formula; space group; case; lab value; functional; result
Ca4SiGe; P4/mmm; (101) surface, 16.4 Å film; -; GGA-PBEsol; conduction band minimum below the vacuum level 2.29 eV
příbramite (CuSbSe2); -; -; -; SevenNet-l3i5 (machine-learned potential); atomic volume 24.6 Å^3/atom
Al3YN4; C2/m, no. 12; (100) slab, film thickness 19.8 Å; -; GGA-PBE; "average distance from each atom to its closest neighbor 1.997 angstrom; film thickness t from the outermost nuclear positions 18.86 angstrom; shortest nearest-neighbor distance 1.774 angstrom"
rock salt MgSe; Fm-3m, no. 225; -; bulk modulus 62.8 GPa (powder, energy-dispersive X-ray diffraction under pressure); DFT-LDA; K_0 70 GPa